Simulation summary

With DFT (r2SCAN), we obtain for GdYGaHf3N3 (C2/m) an energy of formation of -1.47 eV/atom. Calculations on MoSn16Ge8Si7 (P-4) with hybrid DFT (HSE06) yield a calculated band gap of 0.66 eV. Calculations on CsBeSiH5 (C2/m) with DFT (r2SCAN) yield a density of 2.01 g/cm³, an energy above competing phases of 16 meV/atom and a cohesive energy of 2.80 eV/atom. With DFT (r2SCAN), we obtain for the (10-14) surface of AgAuAl2O4 (R-3m) an ionization energy of 4.44 eV. Calculations on RbTaNb2O8 (Cmcm) with G0W0 from r2SCAN yield a calculated band gap by G0W0 of 4.70 eV. Calculations on La2SeS2 (Pnma) with DFT (r2SCAN) yield a bulk modulus of 71 GPa. Calculations on AlTiNbO6 (I4) with DFT (r2SCAN) yield a density of 3.81 g/cm³, an energy above competing phases of 111 meV/atom and a cohesive energy of 6.59 eV/atom. With r2SCAN+rVV10, we obtain for alpha-LaS2 (P21/c) a volume of 23.0 Å³/atom. Measurements on LaS2 (Pnma) find a volume of 22.93 Å³/atom (diffraction). Calculations on the PtAg2(031) surface (Immm) (slab: large) with RPBE yield an adsorption energy of OOH by RPBE of 4.07 eV. With DFT (r2SCAN), we obtain for PdAlO2 (R-3m) a net moment of 0.00 μB/atom. With optB86b-vdW, we obtain for GeS (P63mc) a net moment of 0.00 μB/atom. Calculations on BaIrGeO (P4/nmm) with r2SCAN+rVV10 yield an energy of formation of -1.60 eV/atom. With r2SCANh, we obtain for W24N47Cl (C2) a calculated band gap with spin-orbit coupling of 0.89 eV, a density of 5.84 g/cm³ and an energy above competing phases of 220 meV/atom. With DFT-PBEsol, we obtain for the ScTi2Ru4Bi(310) surface (I4/mmm) a surface energy of 2.09 J/m2. Calculations on CoTe (P4/nmm) with r2SCAN+rVV10 yield a density of 7.04 g/cm³, a cohesive energy of 3.74 eV/atom and a states at Fermi level of 0.685 per eV per atom. In experiments on CoTe (B8, P63/mmc), the density is 8.77 g/cm³. With DFT (r2SCAN), we obtain for the CuInZr2S6(001) surface (P-1) a surface energy of 0.20 J/m2. With r2SCAN+U, we obtain for a neutral vacant O site in Li3FeAl2O6 (Pna21) (O-rich) a defect formation energy of 4.98 eV. Calculations on Ac6GeTe5 (P-3m1) with rev-vdW-DF2 yield a volume of 36.6 Å³/atom. Calculations on PrNiGa (P4/nmm) with DFT (r2SCAN) yield an energy of formation of -0.55 eV/atom. Calculations on SrCaAgIO6 (Pc) with hybrid DFT (HSE06) yield a net moment of 0.00 μB/atom. Calculations on the F interstitial in GaAlO3 (R-3) with the study of a defect (r2SCAN, against HSE06's band edges) yield a defect's formation energy in mid-gap, under the growth that favours it of 4.39 eV and a mid-gap cost of interstitial F from its element of 1.43 eV. With hybrid DFT (HSE06), we obtain for CsRbBa2Zr2Nb2O12 (P-4m2) a calculated band gap of 3.66 eV. With r2SCANh, we obtain for Ca4SiTe2 (I-42d) a calculated band gap of 1.78 eV. With DFT (r2SCAN), we obtain for Y2SbO2 (I4/mmm) a shear modulus of 36 GPa and a Young's modulus of 95 GPa.